First-principles data

PBEsol gives spinel magnesium chromite (remark: not the ground state) a Poisson's ratio (Voigt–Reuss–Hill average) of 0.327, a longitudinal wave speed c_L in a polycrystal of 7.996 km/s, a transverse sound velocity v_t of the polycrystalline aggregate of 4.053 km/s and an elastic Debye temperature θ_D of 621.4 K. When Si (Fd-3m) is measured, the Poisson's ratio is 0.27 (single crystal, in (100) plane), the Knoop hardness is 1150 kgf/mm² (diamond, 300 K), the longitudinal speed of sound is 8.99 km/s (single crystal), the transverse speed of sound is 5.34 km/s and the Debye temperature is 640 K (diamond, 300 K). PBEsol predicts that Si (elemental silicon) has a Poisson's ratio (Voigt–Reuss–Hill average) of 0.230, an empirical Vickers hardness estimate of 9.304 GPa, a longitudinal wave speed c_L in a polycrystal of 8.702 km/s, a transverse sound velocity v_t of the polycrystalline aggregate of 5.150 km/s and an elastic Debye temperature θ_D of 624.9 K. As measured, GaN (F-43m) has a Knoop hardness of 1830 kgf/mm², or 17.95 GPa (zincblende). As measured, GaN (P63mc) has a Poisson's ratio of 0.255 (isotropic average of measured elastic constants), a longitudinal speed of sound of 7.799 km/s (single crystal, average of measured single-crystal elastic constants) and a transverse speed of sound of 4.444 km/s (single crystal, average of measured single-crystal elastic constants). As measured, GaN (wurtzite, P63mc) has a Debye temperature of 600 K. r2SCAN+D4 gives zinc-blende gallium mononitride a Poisson's ratio (Voigt–Reuss–Hill average) of 0.260, an empirical Vickers hardness estimate of 17.58 GPa, a longitudinal wave speed c_L in a polycrystal of 7.647 km/s, a transverse sound velocity v_t of the polycrystalline aggregate of 4.354 km/s and an elastic Debye temperature θ_D of 641.7 K. In experiments on InP (F-43m), the Poisson's ratio is 0.292 (isotropic average of measured elastic constants), the Knoop hardness is 430 kgf/mm² (cubic), the longitudinal speed of sound is 5.13 km/s, the transverse speed of sound is 3.103 km/s (zincblende, 300 K, one of two shear modes) and the Debye temperature is 321 K. PBEsol predicts that zinc-blende InP [F-43m] has a Poisson's ratio (Voigt–Reuss–Hill average) of 0.292, an empirical Vickers hardness estimate of 4.935 GPa, a longitudinal wave speed c_L in a polycrystal of 4.823 km/s, a transverse sound velocity v_t of the polycrystalline aggregate of 2.615 km/s and an elastic Debye temperature θ_D of 295.8 K. In experiments on BN (F-43m), the Poisson's ratio is 0.12 (single crystal, dense-aggregate value from single-crystal elastic constants), the Vickers hardness is 5000 kgf/mm², or 49.03 GPa (cubic, rounded value), the longitudinal speed of sound is 16420 m/s (zincblende, orientational average, from measured elastic moduli), the transverse speed of sound is 11200 m/s (zinc blende, orientational average, inelastic X-ray scattering) and the Debye temperature is 1700 K (zincblende). PBEsol+D3(BJ) gives BN [F-43m] a Poisson's ratio (Voigt–Reuss–Hill average) of 0.123, an empirical Vickers hardness estimate of 59.74 GPa, a longitudinal wave speed c_L in a polycrystal of 16.10 km/s, a transverse sound velocity v_t of the polycrystalline aggregate of 10.56 km/s and an elastic Debye temperature θ_D of 1916 K. PBEsol predicts that PbSrZr2O6 [Fm-3m, No. 225] has a Poisson's ratio (Voigt–Reuss–Hill average) of 0.270, a longitudinal wave speed c_L in a polycrystal of 6.583 km/s, a transverse sound velocity v_t of the polycrystalline aggregate of 3.692 km/s and an elastic Debye temperature θ_D of 505.3 K. RPBE predicts that Cs2AgLaCl6 [Fm-3m, No. 225] has a Poisson's ratio (Voigt–Reuss–Hill average) of 0.367, a longitudinal wave speed c_L in a polycrystal of 2.933 km/s, a transverse sound velocity v_t of the polycrystalline aggregate of 1.345 km/s and an elastic Debye temperature θ_D of 137.1 K. AM05 gives GeSiO4 [F-43m] a Poisson's ratio (Voigt–Reuss–Hill average) of 0.363, a longitudinal wave speed c_L in a polycrystal of 8.540 km/s, a transverse sound velocity v_t of the polycrystalline aggregate of 3.959 km/s and an elastic Debye temperature θ_D of 494.4 K. PBEsol gives Li3Cu [Pm-3m, No. 221] a Poisson's ratio (Voigt–Reuss–Hill average) of 0.307, a longitudinal wave speed c_L in a polycrystal of 4.330 km/s, a transverse sound velocity v_t of the polycrystalline aggregate of 2.283 km/s and an elastic Debye temperature θ_D of 309.9 K. PBEsol predicts that cubic sodium tetraselenophosphate [I-43m, No. 217] has a Poisson's ratio (Voigt–Reuss–Hill average) of 0.357, a longitudinal wave speed c_L in a polycrystal of 3.046 km/s, a transverse sound velocity v_t of the polycrystalline aggregate of 1.437 km/s and an elastic Debye temperature θ_D of 167.7 K. r²SCAN predicts that pyrite-type palladium diselenide has a Poisson's ratio (Voigt–Reuss–Hill average) of 0.421. PBEsol gives NaCl-type yttrium monoantimonide a Poisson's ratio (Voigt–Reuss–Hill average) of 0.259, a longitudinal wave speed c_L in a polycrystal of 4.353 km/s, a transverse sound velocity v_t of the polycrystalline aggregate of 2.485 km/s and an elastic Debye temperature θ_D of 268.7 K. LDA gives ScAl2 [Fd-3m, No. 227] (at the lattice parameters of YAl2) a Poisson's ratio (Voigt–Reuss–Hill average) of 0.145, a longitudinal wave speed c_L in a polycrystal of 6.773 km/s, a transverse sound velocity v_t of the polycrystalline aggregate of 4.363 km/s and an elastic Debye temperature θ_D of 533.4 K. LDA gives NaCl-type scandium monoarsenide a Poisson's ratio (Voigt–Reuss–Hill average) of 0.246, a longitudinal wave speed c_L in a polycrystal of 5.924 km/s, a transverse sound velocity v_t of the polycrystalline aggregate of 3.438 km/s and an elastic Debye temperature θ_D of 424.0 K. When Cu2O (Pn-3m) is measured, the Poisson's ratio is 0.454 (single crystal, ultrasonic), the longitudinal speed of sound is 4.5 km/s (single crystal) and the Debye temperature is 187.8 K (cubic, single crystal, 293 K, from elastic constants, from Hill average of single-crystal elastic constants, ultrasonic pulse). LDA predicts that Cu2O (red copper oxide) [Pn-3m, No. 224] has a Poisson's ratio (Voigt–Reuss–Hill average) of 0.489, a longitudinal wave speed c_L in a polycrystal of 4.844 km/s, a transverse sound velocity v_t of the polycrystalline aggregate of 0.721 km/s and an elastic Debye temperature θ_D of 106.5 K. r²SCAN predicts that ordered Cd0.75Zn0.25S [P-43m, No. 215] (at the lattice parameters of Cd3ZnSe4) has a Poisson's ratio (Voigt–Reuss–Hill average) of 0.236, a longitudinal wave speed c_L in a polycrystal of 3.920 km/s, a transverse sound velocity v_t of the polycrystalline aggregate of 2.303 km/s and an elastic Debye temperature θ_D of 253.0 K. PBE predicts that CsCl-type AlRh (at the lattice parameters of MnRh) has a Poisson's ratio (Voigt–Reuss–Hill average) of 0.294, a longitudinal wave speed c_L in a polycrystal of 5.986 km/s, a transverse sound velocity v_t of the polycrystalline aggregate of 3.233 km/s and an elastic Debye temperature θ_D of 446.2 K. Experimentally, AlAs (F-43m) has a Poisson's ratio of 0.26 (zincblende), a Vickers hardness of 5 GPa (zincblende), a longitudinal speed of sound of 5.7 km/s (approximate, derived from GaAs/AlAs superlattice line frequencies with elastic model, along growth axis, Raman folded acoustic phonons) and a Debye temperature of 416 K (single crystal). optB88-vdW gives AlAs (aluminium arsenide) a Poisson's ratio (Voigt–Reuss–Hill average) of 0.242, an empirical Vickers hardness estimate of 6.303 GPa, a longitudinal wave speed c_L in a polycrystal of 5.842 km/s, a transverse sound velocity v_t of the polycrystalline aggregate of 3.407 km/s and an elastic Debye temperature θ_D of 392.6 K. PBE predicts that MoV2 [Fd-3m, No. 227] has a Poisson's ratio (Voigt–Reuss–Hill average) of 0.337, a longitudinal wave speed c_L in a polycrystal of 6.427 km/s, a transverse sound velocity v_t of the polycrystalline aggregate of 3.184 km/s and an elastic Debye temperature θ_D of 437.9 K. In the lab, C (Fd-3m) shows a Poisson's ratio of 0.07 (diamond, indenter), a Vickers hardness of 100 GPa (diamond, nominal value), a longitudinal speed of sound of 18000 m/s (diamond, average value), a transverse speed of sound of 12.3 km/s (diamond, derived from measured elastic constants) and a Debye temperature of 2240 K (diamond). WC predicts that C [Fd-3m] has a Poisson's ratio (Voigt–Reuss–Hill average) of 0.074, an empirical Vickers hardness estimate of 77.03 GPa, a longitudinal wave speed c_L in a polycrystal of 17.88 km/s, a transverse sound velocity v_t of the polycrystalline aggregate of 12.13 km/s and an elastic Debye temperature θ_D of 2198 K. LDA gives RbSnBr3 (rubidium tin tribromide) [Pm-3m, No. 221] a Poisson's ratio (Voigt–Reuss–Hill average) of 0.327, a longitudinal wave speed c_L in a polycrystal of 3.030 km/s, a transverse sound velocity v_t of the polycrystalline aggregate of 1.535 km/s and an elastic Debye temperature θ_D of 154.1 K. When SiC (F-43m) is measured, the Poisson's ratio is 0.192 (β, ZnS type), the microindentation hardness is 2500 kgf/mm² (β, cubic), the longitudinal speed of sound is 11.2 km/s (cubic) and the Debye temperature is 1200 K (3C). When SiC (P63mc) is measured, the transverse speed of sound is 7.62 km/s (ceramic, pressureless sintered Regular Hexoloy, residual porosity, density 3.152 g/cm3, ultrasonic). PBE gives beta-carborundum a Poisson's ratio (Voigt–Reuss–Hill average) of 0.160, an empirical Vickers hardness estimate of 28.23 GPa, a longitudinal wave speed c_L in a polycrystal of 12.06 km/s, a transverse sound velocity v_t of the polycrystalline aggregate of 7.678 km/s and an elastic Debye temperature θ_D of 1148 K. When Sn3N4 (Fd-3m) is measured, the nanoindentation hardness is 13 GPa (polycrystal, load 0.003 N, nanoindentation). PBEsol predicts that Sn3N4 [I-43d] has a Poisson's ratio (Voigt–Reuss–Hill average) of 0.279 and an empirical Vickers hardness estimate of 5.960 GPa. r²SCAN gives L12 TiPt3 a Poisson's ratio (Voigt–Reuss–Hill average) of 0.302, a longitudinal wave speed c_L in a polycrystal of 4.903 km/s, a transverse sound velocity v_t of the polycrystalline aggregate of 2.613 km/s and an elastic Debye temperature θ_D of 351.5 K. In the lab, ZnTe (F-43m) shows a Poisson's ratio of 0.3, a longitudinal speed of sound of 3.8 km/s (298 K) and a Debye temperature of 223 K (zincblende, from elastic constants, low-temperature limit). PBE+D3(BJ) gives ZnTe (zinc telluride) a Poisson's ratio (Voigt–Reuss–Hill average) of 0.321, a longitudinal wave speed c_L in a polycrystal of 3.653 km/s, a transverse sound velocity v_t of the polycrystalline aggregate of 1.876 km/s and an elastic Debye temperature θ_D of 203.0 K. PBEsol predicts that GdNiSb [F-43m] has a Poisson's ratio (Voigt–Reuss–Hill average) of 0.253, a longitudinal wave speed c_L in a polycrystal of 4.418 km/s, a transverse sound velocity v_t of the polycrystalline aggregate of 2.541 km/s and an elastic Debye temperature θ_D of 304.9 K. r²SCAN predicts that RbSnI3 [Pm-3m] has a Poisson's ratio (Voigt–Reuss–Hill average) of 0.296, a longitudinal wave speed c_L in a polycrystal of 2.643 km/s, a transverse sound velocity v_t of the polycrystalline aggregate of 1.422 km/s and an elastic Debye temperature θ_D of 129.8 K. PBEsol gives Cu3Au-type Pt3Pb a Poisson's ratio (Voigt–Reuss–Hill average) of 0.383, a longitudinal wave speed c_L in a polycrystal of 3.757 km/s, a transverse sound velocity v_t of the polycrystalline aggregate of 1.639 km/s and an elastic Debye temperature θ_D of 215.0 K. RPBE predicts that Mg3GaP [Pm-3m] has a Poisson's ratio (Voigt–Reuss–Hill average) of 0.300, a longitudinal wave speed c_L in a polycrystal of 5.169 km/s, a transverse sound velocity v_t of the polycrystalline aggregate of 2.762 km/s and an elastic Debye temperature θ_D of 318.3 K. PBEsol gives CsCl-type ruthenium monosilicide a Poisson's ratio (Voigt–Reuss–Hill average) of 0.311, a longitudinal wave speed c_L in a polycrystal of 7.100 km/s, a transverse sound velocity v_t of the polycrystalline aggregate of 3.719 km/s and an elastic Debye temperature θ_D of 536.4 K. LDA predicts that TiGe [F-43m, No. 216] (at the lattice parameters of SnGe) has a Poisson's ratio (Voigt–Reuss–Hill average) of 0.456, a longitudinal wave speed c_L in a polycrystal of 3.217 km/s, a transverse sound velocity v_t of the polycrystalline aggregate of 0.919 km/s and an elastic Debye temperature θ_D of 103.7 K. As measured, HfNiSn (F-43m) has a Poisson's ratio of 0.223 (half-Heusler, polycrystal, hot-pressed). PBEsol predicts that half-Heusler HfNiSn [F-43m] has a Poisson's ratio (Voigt–Reuss–Hill average) of 0.249, a longitudinal wave speed c_L in a polycrystal of 4.871 km/s, a transverse sound velocity v_t of the polycrystalline aggregate of 2.814 km/s and an elastic Debye temperature θ_D of 352.6 K.